First-principles data

crystal & space group & case & theory & remark & result & experiment \\
\hline
Sn$_{2}$Cu$_{3}$Ag$_{3}$ & Pmm2 & - & revTPSS & - & electronic density of states near the Fermi level (within about 0.2 eV) 0.272 states/eV per atom & - \\
TaNO & C2/m & -1.6% [001] uniaxial strain & GGA-PBEsol & - & atomic volume 13.3 A^3/atom & unstrained TaNO (C2/m): volume 13.51 Å³/atom (diffraction) \\
KNi2PBr & I4mm & at 1 GPa & TPSS & - & electronic density of states near the Fermi level (within about 0.2 eV) 0.678 states/eV per atom & - \\
HfSTe & P3m1 & - & PBE+D3(BJ) & - & electronic density of states near the Fermi level (within about 0.2 eV) 0.228 states/eV per atom; avg. Fermi velocity v$_{F}$ 3.877 10⁵ m/s & - \\
calcite-type sodium nitrate & - & - & HSE06@PBE & - & calculated min. direct gap 5.479 eV & - \\
Nb$_{2}$TaC$_{3}$ & C2/m & - & r²SCAN & - & heat of formation -0.60 eV atom⁻¹ & - \\
Ga$_{3}$Sc$_{2}$AlN$_{6}$ & P3m1 & +2% [0001] uniaxial strain & GGA-PBEsol & - & atomic volume 10.0 A^3/atom & - \\
cubic strontium stannate & - & - & PET-OMAD-S (machine-learned potential) & without LO-TO splitting & maximum zone-center phonon frequency (no LO-TO splitting) 690 1/cm & - \\
InB$_{5}$N$_{4}$P$_{2}$ & Cm & - & DFT-LDA & doubtful: it includes the strain energy of another functional's geometry & heat of formation -0.31 eV atom⁻¹ & - \\
Li2MgPb & Fm-3m & on the lattice of Li2CdPb & r²SCAN & without LO-TO splitting & maximum zone-center phonon frequency (no LO-TO splitting) 318 1/cm & - \\
V$_{4}$ZrN$_{5}$ & I4/mmm & - & GFN1-xTB (tight binding) & - & atomic volume 8.7 A^3/atom & - \\
WTiLi$_{2}$O$_{6}$ & R3 & - & PBEsol+U & doubtful & effective mass of electrons 1.41 m_0 & - \\
cesium scandium molybdate (CsScMo$_{2}$O$_{8}$) & P$\bar{3}$m1 & uniaxially strained by +1% along [1$\bar{1}$00], zero transverse strain & r²SCAN & - & effective mass of electrons 1.16 m_0 & - \\
Sr2ZrLaO6 & Fm-3m & - & r²SCAN & - & ρ$_{calc}$ 5.058 g/cm³; mean NN distance 2.288 angstrom; unit-cell parameter a 8.700 angstrom; ⟨d$_{NN}$⟩ (Zr site, 6-fold coordination) 2.063 angstrom & - \\
zinc arsenide (Zn$_{3}$As$_{2}$) & Pn$\bar{3}$m & fixed Zn$_{3}$P$_{2}$ cell & r²SCAN & - & mean NN distance 2.445 angstrom; ⟨d$_{NN}$⟩ (As site, 6-fold coordination) 2.445 angstrom & - \\
Be$_{2}$Mg$_{2}$TeSe$_{3}$ & R3m & - & PET-OMat-S (machine-learned potential) & - & isotropic shear modulus μ (Hill approximation) 22.37 GPa; VRH Young's modulus 58.24 GPa; C11 76.37 GPa; C12 29.86 GPa; C13 29.92 GPa; C33 115.2 GPa & - \\
BiSbTe$_{3}$ & - & freestanding sheet, +1.5% in-plane biaxial strain & PBE+D3(BJ) & - & strain energy per atom 3.167 meV per atom; mean in-plane 2D stress (positive = tensile) 1.055 N/m & - \\
Al$_{3}$BiO$_{6}$ & Pm & - & HSE06@PBE & - & calculated E$_{g}$ 1.34 eV & - \\
Al$_{4}$CuRh & I422 & -1% [110] uniaxial strain & GGA-PBE & - & atomic volume 15.3 A^3/atom & - \\
yttrium antimonide (YSb) & Fm$\bar{3}$m & fixed YAs cell & DFT-LDA & - & C44 20.52 GPa & - \\
Ni$_{9}$PtCoMn & P4mm & - & GGA-PBEsol & - & ρ$_{calc}$ 10.55 g/cm³; mean NN distance 2.459 angstrom; unit-cell parameter a 3.529 angstrom; c 10.58 angstrom; ⟨d$_{NN}$⟩ (Co site, 12-fold coordination) 2.458 angstrom & - \\
Ti$_{3}$HfO$_{8}$ & I$\bar{4}$2m & - & GW (G0W0@PBEsol) & - & calculated E$_{g}$ 4.13 eV & - \\
In4Se3S & P3m1 & - & HSE & - & calculated E$_{g}$ 0.95 eV & - \\
PbCsI$_{2}$Br & Pmmm & Pmmm prior to relaxation & WC & doubtful: it includes the strain energy of another functional's geometry & heat of formation -1.22 eV atom⁻¹ & - \\